Computed values

Calculations on Sn substituting for As in SrCuAs (space group P63/mmc) (4.17% Sn) with PBEsol yield an electronic density of states near the Fermi level (within about 0.4 eV) of 0.129 states/eV per atom.
Calculations on As substituting for O (next to 2 Ge and 1 Pd) in a sheet of Pd2GeO6 (1 in 30) with SCAN+rVV10 (remark: doubtful) yield a VBM depth below vacuum of 7.16 eV.
With PBEsol, we obtain for a (110)-oriented surface of monoclinic V2Ti3ZrC6 (space group C2/m) (8.7 Å thin film) an E_surf of 2.69 J m⁻².
With r²SCAN, we obtain for the (010) surface of Ir6Zn5Ge (space group Cmmm) (19.1 Å film) a nearest-neighbor distance averaged over all atoms of 2.562 Å, a distance between the top and bottom atomic planes of the slab of 17.43 Å and a minimum interatomic distance of 2.494 Å.
Experimentally, TiO2 (phase not stated) has a band gap of 3.2 eV. With revPBE0, we obtain for ramsdellite TiO2 a theoretical energy band gap of 4.86 eV.
With HLE16, we obtain for Ir_Ge (site 1 of 2) in orthorhombic GeS2 (space group Fdd2) (with 8.33% iridium) a cell spin magnetic moment of 1.006 Bohr magnetons and a largest atomic spin magnetic moment of 0.417 Bohr magnetons.
With r²SCAN+SOC, we obtain for a (100)-oriented surface of tetragonal RhIrBaP2 (space group I-4m2) (3.9 Å thin film) an electronic density of states near the Fermi level (within about 0.2 eV) of 1.040 states/eV per atom.
Calculations on a (11-20)-oriented surface of rhombohedral Ni5Pt3 (space group R3m) (6.6 Å thin film) with PBEsol yield a nearest-neighbor distance averaged over all atoms of 2.425 Å, a distance between the top and bottom atomic planes of the slab of 5.383 Å and a minimum interatomic distance of 2.300 Å.
With r²SCAN, we obtain for a (110) surface slab of MoNb4 (~10 Å thick ({310} of the parent cubic lattice), outermost Nb replaced by Ta) an electronic density of states near the Fermi level (within about 0.2 eV) of 0.967 states/eV per atom.
Calculations on Mg_Au[0] in tetragonal Cu2AuMg (space group P4/mmm) (32-atom simulation cell, with respect to the elemental phases) with AM05 (remark: doubtful: it includes the strain energy of another functional's geometry) yield an E_form of 0.87 eV.
Calculations on the (100) surface of LaCu2P2 (space group P4/nmm) (8.4 Å film) with r²SCAN yield a nearest-neighbor distance averaged over all atoms of 2.482 Å, a distance between the top and bottom atomic planes of the slab of 6.865 Å and a minimum interatomic distance of 2.337 Å.
With HSE06, we obtain for the (100) surface of SrMgGaGe2 (space group I-4m2) (4.3 Å film) an electronic density of states near the Fermi level (within about 0.2 eV) of 0.695 states/eV per atom.
Calculations on the (001) surface of Li2SnF6 (space group P42/mnm) (18.4 Å film) with HSE06 yield a theoretical smallest valence-to-conduction band gap at the same k-point of 7.745 eV.
With HSE06, we obtain for Nb_Ni[0] in cubic NiCo4Nb (space group F-43m) (cell size N_atoms = 24) (remark: doubtful) a cell spin magnetic moment of 29.51 Bohr magnetons.
Calculations on tetragonal InAgLa4 (space group P4/mmm) with r²SCAN+D3(BJ)-ATM yield an E_form of -0.27 eV/atom.
Calculations on a (101)-oriented surface of tetragonal Ta2La3N6 (space group I4/mmm) (11.9 Å thin film) with optB88-vdW yield a theoretical energy band gap of 0.00 eV.
With r²SCAN+SOC, we obtain for V_S[0] (site 1 of 2) in a sheet of ordered SnS1.5Te0.5 (36-atom simulation cell, with respect to the elemental phases) (remark: doubtful: it includes the strain energy of another functional's geometry) an E_form of 1.62 eV.
With SevenNet-l3i5 (machine-learned potential), we obtain for a (010)-oriented surface of orthorhombic CuGeNO (space group Pmc2_1) (13.5 Å thin film) an E_surf of 1.33 J m⁻².
With TASK, we obtain for a (10-11)-oriented surface of rhombohedral SnGaCu (space group R-3m) (11.0 Å thin film) an electronic density of states near the Fermi level (within about 0.2 eV) of 0.280 states/eV per atom.
When NbReS4 (alloy, P-6m2) is measured, the optical gap is 1.03 eV (1 layer, FTIR absorption onset). Calculations on a sheet of NbReS4 (space group P-1) (2 layers) with r²SCAN yield a theoretical energy band gap of 0.00 eV.
With HISS, we obtain for Sn_Bi in rhombohedral Al2Bi2BaO7 (space group R32) (on 1 of 8 sublattice sites) a theoretical energy of the lowest unoccupied state relative to the highest occupied state of 2.389 eV, a cell spin magnetic moment of 1 Bohr magnetons and a largest atomic spin magnetic moment of 0.111 Bohr magnetons.
Calculations on a (10-10)-oriented surface of hexagonal PbZnYb (space group P6_3mc) (16.3 Å thin film) with r²SCAN (remark: doubtful) yield an electronic density of states near the Fermi level (within about 0.2 eV) of 2.578 states/eV per atom.
With HSE06, we obtain for the (100) surface of SrMgSi (space group Pnma) (7.7 Å film) a VBM depth below vacuum of 3.56 eV.
With HSE06, we obtain for tetragonal Pd2Pt5Sc (space group I4/mmm) an electronic density of states near the Fermi level (within about 0.4 eV) of 0.671 states/eV per atom.